| Crystal | Space group | Functional | Result | lab value |
|---|---|---|---|---|
| grossular garnet Ca3Al2Si3O12 | - | vdW-DF2 | G (polycrystalline average) 96.7 GPa; isotropic Young's modulus 239 GPa; isotropic Poisson's ratio 0.234; elastic stiffness c11 284 GPa; elastic stiffness c12 82.4 GPa; elastic stiffness c13 82.4 GPa | shear modulus 107 GPa (grossular garnet), Poisson's ratio 0.24 (grossular), C11 321.7 GPa (grossular, garnet, single crystal, 298 K, 99 mol% grossular), C12 91.2 GPa (grossular, garnet, single crystal, 298 K, 99 mol% grossular) |
| B1 TaC | - | r2SCANh | V/N 11 Å^3/atom | volume 11.04 Å³/atom (diffraction) |
| PbHfO3 | Pbam | rev-vdW-DF2 | G (polycrystalline average) 76.9 GPa; isotropic Young's modulus 194 GPa; isotropic Poisson's ratio 0.260; elastic stiffness c11 211 GPa; elastic stiffness c12 92.4 GPa; elastic stiffness c13 60.9 GPa | - |
| antifluorite Li2Te | - | RPBE | computed minimum vertical gap between the valence and conduction bands 3.15 eV | - |